Simulation summary

HSE06+D3(BJ) predicts that C6Cl2N2S4 (P2_1/c) has a computed energy band gap of 1.29 eV.
Measurements on GeS2 (phase not stated) find a band gap of 3.4 eV. LDA (VWN) gives GeS2 (germanium disulfide) (Fd-3m) a computed energy band gap of 0.18 eV.
HSE06 predicts that ZnZrO3 (zinc zirconate) (I4/mcm) has a computed energy band gap of 2.09 eV.
HSE06 predicts that CdGa4Bi4Se (R3m) (at p = 2 GPa) has a computed energy band gap of 0.00 eV.
SCAN gives Mg3Y2O6 (R3m) a computed energy band gap of 2.63 eV.
HSE06 predicts that CuAgSbO3 (Pc) has a computed energy band gap of 2.54 eV.
Experimentally, MgZn2O3 (alloy, P63mc) has a band gap of 3.99 eV (film, optical transmission). GW (G0W0 from r2SCAN) gives MgZn2O3 (P3m1) (uniaxial [11-20] strain of +1.2%) a computed energy band gap of 3.01 eV.
r2SCAN+D3(BJ) predicts that TaNbI6Br2 (C2) has a computed energy band gap of 0.47 eV.
rMS-RPBEl predicts that Sn2S3Te (P3m1) (uniaxial [1-100] strain of +1.5%) has a computed energy band gap of 0.00 eV.
r2SCAN predicts that SiGeS4 (I-4) ((100)-plane biaxial strain: -3%, cell clamped out of plane) has a computed energy band gap of 2.72 eV.
HSE06 predicts that KRhSe2 (R-3m) (uniaxial [0001] strain of +1%) has a computed energy band gap of 1.84 eV.
r2SCAN+D4 gives C10H4P2S2 (P21/c) a computed energy band gap of 1.42 eV.